{"formula": "Li3Pd2Be13", "sg": "P-6m2", "case": "(11-22) surface", "xc": "PBEsol", "electron work function [eV]": 4.21}
{"formula": "ordered BeIn0.5Ga1.5SnAs4", "sg": "P-4", "xc": "DD-r²SCANH with spin-orbit coupling", "calculated band-gap energy [eV]": 1.26}
{"formula": "HfNb14O33", "sg": "P-4m2", "xc": "r²SCAN, from the optical spectrum", "ħω_p (Drude) [eV]": 3.26}
{"formula": "KTaO3", "sg": "Pm-3m", "xc": "r²SCAN, without spin-orbit coupling, averaged at 300 K, over all directions", "average effective mass of holes [m_0]": 2.02}
{"formula": "Pt8Ir2Te3Se17", "sg": "Pm", "xc": "r2SCAN", "B0 [GPa]": 45}
{"formula": "HgAu2O4", "sg": "I41/a", "xc": "the RPA on the rivals' mixture (on r²SCAN's orbitals)", "RPA energy relative to competing phases [meV atom⁻¹]": -80}
{"formula": "ordered Zr0.5Ti0.5O2", "sg": "C2", "xc": "HSE06", "calculated band-gap energy [eV]": 4.13, "experiment": "Zr0.5Ti0.5O2 (alloy, Pbcn): band gap 3.65 eV (diffuse reflectance at room temperature)"}
{"formula": "Zn3H2I4", "sg": "Fdd2", "xc": "HSE06", "calculated band-gap energy [eV]": 4.35}